{"formula": "Mn₃Ga₂O₈", "sg": "#12", "xc": "hybrid DFT (HSE06)", "net magnetization [Bohr magnetons per atom]": 0.00}
{"formula": "MoTe₂O₇", "sg": "#14", "xc": "DFT (r2SCAN)", "atomic volume [A^3/atom]": 15.5, "expt.": "volume = 14.51 Å³/atom (diffraction)"}
{"formula": "PtCu₃(111) surface", "sg": "#214", "case": "slab: large", "xc": "DFT (r2SCAN)", "ΔE_H₂O* (r2SCAN) [eV]": -0.47, "ΔE_NH₃* (r2SCAN) [eV]": -0.91, "ΔE_ad(H₂O) − ΔE_ad(NH₃) from DFT with r²SCAN [eV]": 0.44}
{"formula": "Nb₃Pd₇Te₂", "sg": "#71", "xc": "DFT (PBEsol)", "net magnetization [Bohr magnetons per atom]": 0.00}
{"formula": "Cr4Sb2O9", "sg": "C2/c", "xc": "r2SCAN+U", "net magnetization [Bohr magnetons per atom]": 0.00}
{"formula": "Li₃Ta₈Ir₈Al₃Sn₅(100) surface", "sg": "#25", "xc": "DFT (r2SCAN)", "surface formation energy [J/m2]": 2.45}
{"formula": "Ca7MnTaW7O32", "sg": "P1", "case": "element: O", "xc": "r2SCAN+U+rVV10", "surface oxygen vacancy formation energy [eV]": 3.70}
{"formula": "CuS₂O₇", "sg": "#15", "xc": "r2SCAN+U+rVV10", "remark": "the magnetic order is undecided", "largest site-resolved magnetic moment [Bohr magnetons]": 0.78, "net magnetization [T]": 0.09, "min(E_non-FM) − E_FM [meV per magnetic atom]": 0.0}